DFT results

According to r2SCAN+rVV10, Ba4Ga4SnSe12 (P-421c) has a volume of 29 Å³ per atom. Measurements on it find a volume of 28.69 Å³/atom (153 K, diffraction). According to HSE06+D3, cubic Cs₂SnBr₆ has a volume of 34 Å³ per atom.